Calculated properties

Au2Cu2SnSb in I4mm, +2% biaxial strain in the (001) plane by r2SCAN (remark: doubtful) => strain-induced change in total energy 3.683 meV atom⁻¹
Ir₂CdAl in #65 by MS-B86bl => near-Fermi-level density of states (DOS, window half-width ≈ 0.4 eV) 0.471 states/eV per atom
In2Ga4AlN7 in Imm2 by AM05 => computed minimum direct band gap 0.866 eV
B19 TiAu in Pmma, +1% biaxial strain in the (001) plane by HSE06 => lowest q = 0 optical phonon frequency ν_opt (minus sign if imaginary) 73.32 cm⁻¹
Cs₂LiInCl₆ in #164, under uniaxial strain of +1.5% in the [11̄00] direction by PBEsol => V/N 28.3 Å³ per atom [lab value: unstrained Cs2LiInCl6 (R-3m): volume 28.02 Å³/atom (diffraction)]
CuCd₂GaS₄ in #82 by PBEsol => compression modulus 73 GPa
VCoGa₂ in #123 by HISS => near-Fermi-level density of states (DOS, window half-width ≈ 0.2 eV) 0.276 states/eV per atom, average vF 5.990 10⁵ m/s
ordered AlAs₀.₄P₀.₆ in #160, -1.5% (0001) biaxial strain by HSE06 => computed minimum direct band gap 2.953 eV, strain-induced change in total energy 5.810 meV atom⁻¹, mean in-plane normal stress in the tension-positive convention -2.948 GPa